First-principles data

HSE06@PBE run on AlN in P-6m2, sheet, 4 layers finished: calculated smallest direct gap = 4.134 eV; vs experiment: AlN (F-43m): smallest direct gap 5.93 eV (film, spectroscopic ellipsometry)
GGA-PBEsol run on VMnB2 in Amm2 finished: lattice constant a = 2.923 Å, lattice constant b = 2.987 Å, lattice constant c = 7.733 Å, density = 6.270 g/cm³, mean distance to the nearest neighbour = 1.977 Å, shortest distance between two atoms = 1.773 Å
rev-vdW-DF2 run on LuTlPI in R3m, sheet, 1 layer (remark: doubtful) finished: ionization energy = 5.51 eV
GGA-PBE run on TiW4(1 1 0) slab in No. 12, 8.4 Å film (remark: doubtful: it includes the strain energy of another functional's geometry) finished: surface energy = 3.39 J/m2
GGA-PBEsol run on GaAlPSb in No. 160, under -2.25% of biaxial strain in the (0001) plane (on the ordered crystal's own axes) finished: lattice constant a = 4.007 Å, lattice constant c = 20.43 Å
LAK run on Al5P2As2Sb(0 1 0) slab in No. 44, 4.0 Å film finished: ionization energy = 5.10 eV
PW91 run on zinc-blende CoN (remark: doubtful: it includes the strain energy of another functional's geometry) finished: formation energy = 0.03 eV/atom
MACE-MPA-0 (machine-learned potential) run on Fe3Co2Ni(0 1 0) slab in No. 65, 11.7 Å film finished: surface energy = 2.35 J/m2
LDA run on Hf2TiSe6 in No. 148, free-standing 2D crystal, 2 layers (remark: doubtful) finished: density of states within about 0.2 eV of the Fermi level = 0.139 states/eV per atom
GGA-PBE run on Au5Cd8 in I-43m, neutral Au interstitial, 26-atom cell (remark: doubtful) finished: density of states within about 0.4 eV of the Fermi level = 0.234 states/eV per atom
HSE06@PBE run on Ag2Se(1 0 0) slab in No. 63, 6.9 Å film finished: ionization energy = 5.82 eV
r²SCAN run on pyrite PdSe2(0 1 0) slab, 9.4 Å film finished: work function = 4.77 eV; vs experiment: PdSe2 (puckered pentagonal layered, Pbca): work function 4.88 eV (film, 20 layers, Kelvin probe force microscopy)
GGA-PBEsol run on HgMg2ZnS2Te2 in P1 (remark: doubtful: the gap is so narrow that the bands may be inverted) finished: mean electron effective mass = 0.09 m_e
GGA-PBE run on rhombohedral K2Sn2O3 finished: volume = 22.5 Å³/atom; vs experiment: volume 21.28 Å³/atom (diffraction)
GGA-PBEsol run on hexagonal Na3Sb in No. 194, Mg_Na (11-fold site), 1 in 18 (remark: doubtful) finished: lattice constant c = 9.419 Å
GGA-PBE run on CdHgSe2(11-20) slab in No. 156, 4.3 Å film finished: calculated smallest direct gap = 1.960 eV
r²SCAN run on Al5GaNP2As3 in No. 8, neutral Ga_i, 36-atom cell, from the pure elements finished: formation energy = 1.57 eV
PBE+D3(BJ) run on W2S3Te in No. 31 (remark: without LO-TO splitting) finished: highest zone-center phonon frequency = 412 cm-1
r²SCAN run on Be5Zr in No. 191, neutral B_i, 54-atom cell, Zr-rich finished: formation energy = 2.38 eV
PBEsol+D3(BJ) run on rhombohedral Sb(11-20) slab in No. 166, 6.6 Å film finished: electron affinity = 4.29 eV
LDA run on C11b Cr2Al in I4/mmm, (110) surface, 8.3 Å film (remark: doubtful: it includes the strain energy of another functional's geometry) finished: surface energy = 2.65 J/m2
HSE06 run on K2PtCl6-type Rb2TiCl6(1 1 1) slab, 17.7 Å film finished: calculated smallest direct gap = 3.567 eV
rev-vdW-DF2 run on TiCrCl6 in No. 146, free-standing 2D crystal, 1 layer finished: cleavage energy = 0.21 J/m2
GGA-PBEsol run on Li2CaSi(1 1 0) slab in No. 123, 5.0 Å film (remark: doubtful: it includes the strain energy of another functional's geometry) finished: surface energy = 0.47 J/m2
GGA-PBEsol run on Sc2InGaN4 in No. 11, Pb_Ga, 1 in 4 finished: lattice constant a = 5.544 Å, lattice constant b = 3.185 Å, lattice constant c = 10.55 Å, mean distance from the doped site to its 6 nearest neighbours = 2.323 Å, change in volume per atom = 3.677 %
WC run on Ga2AlN3(11-20) slab in No. 156, 9.5 Å film (remark: doubtful: it includes the strain energy of another functional's geometry) finished: surface energy = 2.15 J/m2
PW91 run on ScPdZnAl(1 1 0) slab in No. 216, 11.3 Å film (remark: doubtful: it includes the strain energy of another functional's geometry) finished: surface energy = 1.16 J/m2
SevenNet-l3i5+D3(BJ) (machine-learned potential) run on ZnSiN2 in No. 160 finished: formation energy = -0.62 eV/atom
MS2 run on KH2OBrCl2 in No. 7 finished: calculated band gap = 3.12 eV
r²SCAN run on BaSrHfTiO6 in No. 25 finished: shear modulus (Hill average) = 96.80 GPa, Young's modulus (Hill average) = 240.5 GPa, highest zone-centre vibration of the computed cell = 793.5 cm⁻¹, Poisson's ratio (Hill average) = 0.242, longitudinal speed of sound in a polycrystal = 6.481 km/s, transverse speed of sound in a polycrystal = 3.781 km/s
HSE06@PBE run on Zr2Br3Cl5 in No. 1 finished: calculated band gap = 4.53 eV
HSE06@PBE run on A-type Y2O3(0001) slab, 5.9 Å film finished: calculated band gap = 5.54 eV; vs experiment: bulk Y2O3 (cubic, Ia-3): band gap 5.6 eV